1. CdNa2O4Pb (I-42m): BEEF-vdW V/N 17.5 Å³/atom
2. AsCu3S4 (P-43m), under biaxial strain of +0.8% in the (001) plane: r2SCAN V/N 18.3 Å³/atom; vs expt.: unstrained AsCu3S4 (Pmn21): volume = 18.46 Å³/atom (diffraction)
3. FeBi2 (I4/mcm): LDA V/N 21.5 Å³/atom
4. Al3Ni2Pt (Cmmm): PBEsol V/N 12.7 Å³/atom